Benchmark for RbNa2Si17 (Fd-3m)

Debye temperature. Calculations give 572 K with r²SCAN. In the lab it is 400 K (type-II clathrate, single crystal, single-crystal X-ray diffraction).

Volume. Calculations give 20.04 Å³/atom with r²SCAN. Measurements give 20.02 Å³/atom (diffraction).